r2SCAN run on ordered Mg1.5Zn4.5Al (space group Immm) finished: unit cell dimension a = 4.141 Å, b lattice parameter = 9.473 Å, c-axis lattice parameter = 11.71 Å, ρ = 5.173 g/cm3, mean nearest-neighbour (NN) spacing = 2.597 Å, minimum distance between any two atoms = 2.458 Å
r2SCAN+D3(BJ) run on ε-GaSe, C_Se defect (site 1 of 2), 1/16 substitution finished: unit cell dimension a = 3.737 Å, c-axis lattice parameter = 15.67 Å, ΔV/V (per-atom volumes) = -3.455 %
r2SCAN run on CuPPtS2 (space group Cmc2_1) finished: unit cell dimension a = 3.685 Å, b lattice parameter = 15.70 Å, c-axis lattice parameter = 5.735 Å
HSE06 run on Au2CaGeS2Se2 (space group C2) finished: unit cell dimension a = 11.23 Å, b lattice parameter = 7.139 Å, c-axis lattice parameter = 6.429 Å, ρ = 5.643 g/cm3, mean nearest-neighbour (NN) spacing = 2.378 Å, Au–neighbour distance averaged over the 2 closest atoms = 2.375 Å
r2SCAN run on As3Ga2In2P (space group Pm) finished: unit cell dimension a = 7.176 Å, b lattice parameter = 4.108 Å, c-axis lattice parameter = 13.68 Å
r2SCAN run on ordered In0.6Ga0.4N (space group Imm2) finished: unit cell dimension a = 3.373 Å, b lattice parameter = 16.93 Å, c-axis lattice parameter = 4.824 Å
r2SCAN+rVV10 run on Ge6InTe8 (space group R-3) finished: unit cell dimension a = 9.766 Å, c-axis lattice parameter = 16.58 Å, ρ = 5.717 g/cm3, mean nearest-neighbour (NN) spacing = 2.716 Å, mean interlayer d-spacing = 5.527 Å
HSE06 run on InNOZn (space group Pca2_1) finished: unit cell dimension a = 5.886 Å, b lattice parameter = 6.813 Å, c-axis lattice parameter = 5.470 Å, ρ = 6.365 g/cm3, mean nearest-neighbour (NN) spacing = 2.024 Å, minimum distance between any two atoms = 1.977 Å
r2SCAN run on CaGeSr (space group P4/nmm) finished: unit cell dimension a = 4.954 Å, c-axis lattice parameter = 7.724 Å
r2SCAN run on full-Heusler Co2FeSi finished: unit cell dimension a = 5.598 Å; vs experimental value: a = 5.66 Å (full-Heusler L2_1)
r2SCAN run on ClCuIn2Se3 (space group P1), Hg_In defect (site 1 of 2), 1/10 substitution finished: unit cell dimension a = 5.719 Å, b lattice parameter = 5.838 Å, c-axis lattice parameter = 6.968 Å, mean dopant–neighbour distance over the 4 closest atoms = 2.732 Å, ΔV/V (per-atom volumes) = -0.816 %
r2SCAN run on CoTi4Zn3 (space group P4/mmm) finished: unit cell dimension a = 3.053 Å, c-axis lattice parameter = 12.53 Å